Calculated properties

Li$_{16}$Mn$_7$SiTe$_8$O$_{48}$ (R3)
functional: r2SCAN+U
max. atomic moment: 2.62 Bohr magnetons
volume magnetization μ$_{0M}$: 0.33 T
min(E$_{non}$-FM) − E$_{FM}$: 2 meV per magnetic atom

(111)-oriented elpasolite Cs$_2$AgSbCl$_6$ surface
functional: r2SCAN+rVV10
ionization potential: 5.19 eV

Ag16Be7MnGe8S32 (I-4)
functional: r2SCANh
ρ: 4.47 g/cm^3
decomposition energy ΔE$_d$ (compound minus competing phases): 2 meV/atom

grossular (Ca$_3$Al$_2$Si$_3$O$_{12}$)
functional: DFT (r2SCAN)
mean atomic volume: 10.4 Å3/atom
observed: volume 10.41 Å³/atom (348 K, diffraction)

(113)-oriented ThNi$_5$Si$_3$ surface (Cmcm), no spin
functional: DFT (r2SCAN)
surface energy per unit area: 1.89 J/m2

Bi$_2$MgO$_4$ (C2/m), substitutional Mn impurity at the Bi site (MnBi)
functional: the study of a defect in HSE06 (with r2SCAN's lattice and size correction)
depth of the defect donor level from the conduction band edge (HSE06 hybrid functional): 1.88 eV
HSE06 acceptor ionisation energy of the defect, measured from the top of the valence band: 2.10 eV
deepest defect level from the nearest band edge (HSE06): 1.43 eV

Ta5B6 (Cmmm)
functional: DFT (r2SCAN)
bulk modulus B$_0$: 306 GPa

CoRh$_2$Pb$_3$ (Pmma)
functional: DFT (r2SCAN)
magnetic moment per atom: 0.05 μ_B/atom

Zr3AuS (Cmcm), (130) surface
functional: r2SCAN+rVV10
surface energy per unit area: 1.42 J/m2

(001)-oriented K$_2$AgNbS$_4$ surface (Fddd)
functional: the study of adsorption in HSE06+D4 (starting from r2SCAN+rVV10's structures)
ΔE$_{ads}$(CO) at the HSE06-D4 level: -0.26 eV

FeSe$_2$ (Pa$\bar{3}$)
functional: r2SCAN, under hydrostatic pressure
bulk modulus B under hydrostatic conditions: 124 GPa

A15 Mo
functional: r2SCAN+rVV10
ρ: 10.10 g/cm^3
cohesive energy E$_c$: 5.89 eV per atom
DOS at E$_F$: 0.514 per eV per atom
observed: Mo (Im-3m): cohesive energy 6.84 eV per atom (with the zero-point energy taken out); Mo (cubic, Im-3m): density 10.2 g/cm³

Pb4ZnTiNb2O12 (Pm)
functional: DFT (r2SCAN)
magnetic moment per atom: 0.00 μ_B/atom

TiNiIr (P6$_3$/mmc)
functional: DFT (r2SCAN)
rigidity modulus: 109 GPa
elastic modulus: 285 GPa

Ba$_5$Sb$_2$O$_2$ (Cc)
functional: DFT (r2SCAN)
magnetic moment per atom: 0.00 μ_B/atom

(001)-oriented Ruddlesden–Popper Ba$_3$Zr$_2$O$_7$ surface, atoms: as cut
functional: r2SCAN+rVV10
semilocal IP: 4.38 eV
semilocal electron affinity χ = E$_{vac}$ − E$_C$: 0.65 eV

NiMnF$_6$ (R$\bar{3}$)
functional: hybrid DFT (HSE06)
mean atomic volume: 12.2 Å3/atom

BiScO3 (C2/c), interstitial Li
functional: r2SCAN, against HSE06's band edges
donor energy level below the bottom of the conduction band: 0.42 eV
trap depth of the deepest defect level, relative to the nearest band edge: 0.42 eV

CuScS$_2$ (P3m1)
functional: the study of doping limits (r2SCAN+rVV10, against HSE06's band edges)
E$_{CBM}$ − E$_{pin}$ for n-type doping: 0.832 eV
p-type Fermi level limit above E$_v$: 0.03 eV

RbEuAsSe3 (No. 14)
functional: r2SCAN+rVV10
ρ: 5.20 g/cm^3
decomposition energy ΔE$_d$ (compound minus competing phases): 24 meV/atom
cohesive energy E$_c$: 3.66 eV per atom

K$_3$GdI$_6$ (C2)
functional: hybrid DFT (HSE06)
calculated energy band gap: 4.25 eV

(20$\bar{1}$)-oriented PdTe$_7$Se$_{32}$ surface (P1)
functional: r2SCAN+rVV10
remark: may be polar
surface energy per unit area: 0.24 J/m2

C$_3$O$_2$S$_2$F$_4$ (P2$_1$/c)
functional: r2SCAN+rVV10
rigidity modulus: 5 GPa
elastic modulus: 13 GPa

BaPd$_4$B (Pnma)
functional: MS2
mean atomic volume: 17.0 Å3/atom

orthorhombic CaGeO$_3$ perovskite
functional: DD-r2SCANH with spin-orbit coupling
calculated energy band gap: 5.01 eV

(100)-oriented Y$_7$BiV$_8$O$_{32}$ surface (I$\bar{4}$)
functional: DFT (r2SCAN)
remark: perhaps lowered by a distortion
surface energy per unit area: 1.39 J/m2

GdBiS$_3$ (R3c)
functional: r2SCAN+rVV10
energy separation to the next conduction band at the CBM: 0.18 eV
closest approach in energy of the top valence band to the next lower band around the VBM: 0.23 eV
lowest hole effective mass in any crystal direction: 0.50 m_e
hole effective mass in the heaviest direction: 0.59 m_e
magnitude of the exchange splitting of the valence band edge: 0.00 eV
separation ΔE between the top valence band and the next lower band at the hole band edge: 0.41 eV

Fe(CH$_6$N$_4$S)$_2$(SCN)$_2$ (P$\bar{1}$)
functional: r2SCAN+rVV10
ρ: 1.94 g/cm^3
decomposition energy ΔE$_d$ (compound minus competing phases): 222 meV/atom
cohesive energy E$_c$: 4.06 eV per atom

Ca$_4$ZnO$_5$ (R$\bar{3}$m)
functional: DFT (r2SCAN)
formation enthalpy: -2.86 eV per atom

Sc$_2$NiAl$_8$ (P4/mmm), Be at an interstitial site (Be$_{\mathrm{i}}$)
functional: DFT (r2SCAN)
Be–host binding energy for a single guest atom: -1.26 eV
V(host + one Be atom) − V(host): 3.3 Å3
change in total magnetic moment of the cell on adding one Be atom: 0.00 Bohr magnetons

MnCr2O8 (P-3)
functional: hybrid DFT (HSE06)
calculated energy band gap: 2.82 eV

(001)-oriented Gd$_2$CoGa$_4$Ge$_2$ surface (I4/mmm)
functional: DFT (r2SCAN)
surface energy per unit area: 0.87 J/m2